Simulation summary

DFT-r2SCAN predicts that the (110) surface plane of MnFeAl$_2$ (Cmcm, orthorhombic) (4.1 Å thick layer) has a density of states within about 0.2 eV of the Fermi energy of 0.575 states/eV per atom, a spin polarisation of the electronic states near the Fermi level of -26.51 % and a maximum site-projected spin moment of 3.436 μ_B.
DFT-HSE06 predicts that fcc Co has a net spin magnetisation per cell of 50.86 μ_B and a maximum site-projected spin moment of 1.989 μ_B. When Co (cubic close-packed (fcc), nanocrystalline, Fm-3m) is measured, the ordered moment is 1.8 μB (film, 21.6 nm, for Co, 300 K, SQUID magnetometry).